DFT results

Formula; Space group; Functional; Theoretical bandgap energy [eV]; expt.
ordered Mg0.25Zn0.75O; Cm; PBE; 1.26; Mg0.25Zn0.75O (alloy, P63mc): band gap 3.83 eV (film, optical absorption)